First-principles data

Within PET-MAD-S 1.6 (machine-learned potential), InGaAl2Sb4 [P3m1, no. 156] (-2% biaxial strain parallel to (0001)) is found to have a total energy per atom referenced to zero strain of 8.496 meV atom⁻¹ and a mean in-plane stress σ∥ (positive = tensile) of -2.260 GPa. Within DFT (PBE), RbAu3AsI [P3m1, no. 156] is found to have a volume of 35.7 Å³/atom. GeSiP2 [P3m1, no. 156] (pressurized to 0.5 GPa) was studied in rVV10, where its CBM effective mass equals 0.35 m0. Within DFT (PBE), InAlPAs [R3m] (+2% biaxial strain in the (0001) plane) is found to have a calculated energy band gap of 0.77 eV. Within PBE+U, Ca2Mg2Fe9O17 [P1, no. 1] is found to have a calculated band gap on the k-point mesh, which may exceed the true gap (0 if below 0.1 eV) of 0.89 eV. A free-standing 2D crystal of BaSb2Te4 was studied in rVV10, where its conduction band minimum below the vacuum level equals 4.77 eV. Within GFN1-xTB (tight binding), InGaAlP3 [P3m1, no. 156] (uniaxial [1-100] strain of -1.5%) is found to have a total energy per atom referenced to zero strain of 1.464 meV atom⁻¹ and an applied uniaxial stress (σ > 0 for tension) of -1.361 GPa. Within DFT (PBE), Pb3HfTi2O9 [P4/mmm] is found to have a CBM effective mass of 0.75 m0. Within DFT (PBE), TiNiSi2 [P4/mmm, no. 123] is found to have a DOS near EF (about ±0.2 eV) of 0.485 states/eV per atom. Within GFN1-xTB (tight binding), PbSi4C5 [R3m, no. 160] is found to have a harmonic mean of the directional hole effective masses of 1.454 m0. MgZn3O4 [P3m1, no. 156] (-2% biaxial strain parallel to (0001)) was studied in DFT-LDA, where its calculated energy band gap equals 1.14 eV. Experiment gives Mg0.25Zn0.75O (alloy, wurtzite, P63mc) a band gap of 3.8 eV (film, 300 K, optical absorption). Within SevenNet-l3i5 (machine-learned potential), HfTiTaN3 [P3m1, no. 156] is found to have an enthalpy of formation of -1.48 eV per atom. LiBiV2O7 [P21] was studied in PBE+U, where its magnetization M equals 0.00 μB per atom. CuNi2O4 [Fd-3m] (+1.6% biaxial strain in the (001) plane) was studied in DFT (PBEsol), where its density equals 6.122 g/cm³, its nearest-neighbor distance averaged over all atoms equals 1.908 Å, its minimum first-shell coordination distance d_min of O equals 1.902 Å and its maximum distance from O to its first-shell neighbors equals 1.944 Å. Within DFT (PBEsol), PdNi6In5 [Imm2] (-1% biaxial strain in the (001) plane) is found to have a calculated energy band gap of 0.00 eV. GeSi2 [I-4m2] (+1% biaxial strain in the (001) plane) was studied in Tersoff (force field) (remark: without LO-TO splitting), where its highest optical phonon frequency at Γ equals 506 cm-1. SiO2 [Cc] (at 2 GPa) was studied in MACE-MPA-0 (machine-learned potential), where its volume equals 14.6 Å³/atom. Experiment gives SiO2 (Cc) at ambient pressure a volume of 14.65 Å³/atom (diffraction). SnBiF [P-6m2] was studied in WC, where its enthalpy of formation equals -0.82 eV per atom. Within DFT (r2SCAN), GeSi5N8 [I-4] (-1% biaxial strain in the (110) plane) is found to have a volume of 9.7 Å³/atom. Within PET-OMat-S (machine-learned potential), ZrWS8 [P422, no. 89] is found to have an elastic stiffness coefficient c44 of 41.07 GPa. Within TPSS, a free-standing 2D crystal of BiSbS3 (remark: doubtful) is found to have a harmonic mean of the directional hole effective masses of 1.346 m0. PZT 50/50 [P4mm, no. 99] (-1% biaxial strain parallel to (100)) was studied in DFT (PBEsol), where its static relative permittivity equals 160.8. Experiment gives PbZr0.5Ti0.5O3 (tetragonal perovskite, mainly c-axis oriented, slight rhombohedral content, P4mm) a static permittivity of 250 (film, along c, 300 K, LCR meter). Within HSE06@PBE, MgZn5S6 [Pmm2, no. 25] is found to have a calculated energy band gap of 3.51 eV. LaB2C2 [P4/mbm, no. 127] ((001)-plane biaxial strain: +2%, cell clamped out of plane) was studied in DFT (PBE), where its DOS near EF (about ±0.2 eV) equals 0.212 states/eV per atom, its total energy per atom referenced to zero strain equals 16.23 meV atom⁻¹ and its mean in-plane stress σ∥ (positive = tensile) equals 10.86 GPa. Au5PdSn2 [Pmm2, no. 25] was studied in DFT (r2SCAN), where its calculated energy band gap equals 0.00 eV. K2SrH2Br2 [P4/mmm, no. 123] (pressurized to 4 GPa) was studied in PBE+D3(BJ), where its unit-cell parameter a equals 4.422 Å, its cell parameter along the c axis equals 9.157 Å, its density equals 3.038 g/cm³ and its nearest-neighbor distance averaged over all atoms equals 2.683 Å. cinnabar mercury telluride was studied in PBE0, where its calculated energy band gap equals 1.75 eV. In the lab, HgTe (zincblende, F-43m) shows a band gap of 0.0 eV (298 K, zero-gap, direct). fcc cobalt was studied in EAM (force field), where its arithmetic mean of the Voigt and Reuss shear moduli equals 59.92 GPa, its Young's modulus (Voigt–Reuss–Hill average) equals 161.4 GPa, its elastic stiffness coefficient c11 equals 213.5 GPa, its elastic stiffness coefficient c12 equals 157.4 GPa, its elastic stiffness coefficient c44 equals 99.08 GPa and its Poisson's ratio from the Hill-averaged bulk and shear moduli equals 0.347. Experimentally, Co (Fm-3m) has a Young's modulus of 199.7 GPa (β (fcc), 298 K), a C11 of 225 GPa (298 K), a C12 of 160 GPa (298 K), a C44 of 92 GPa (298 K) and a Poisson's ratio of 0.337 (β (fcc), 298 K). Experimentally, Co (P63/mmc) has a shear modulus of 76.8 GPa (single crystal, Voigt-Reuss average of measured single-crystal constants). Li3NiIrO5 [P-1, no. 2] was studied in PBE+U, where its largest local spin magnetic moment μ_spin equals 1.730 Bohr magnetons. Within DFT (PBE), Pt2MnGa [Fm-3m, no. 225] is found to have a volume of 15.0 Å³/atom. AlGa3P4 [P-43m, no. 215] (-2.4% biaxial strain parallel to (001)) was studied in DFT (PBEsol), where its frequency of the lowest Γ-point optical mode (negative values denote imaginary frequencies) equals 90.62 cm-1. Within SevenNet-l3i5 (machine-learned potential), FeCrSi2 [P21, no. 4] (uniaxial [100] strain of +1.5%) is found to have a total energy per atom referenced to zero strain of 1.356 meV atom⁻¹ and an applied uniaxial stress (σ > 0 for tension) of 2.466 GPa.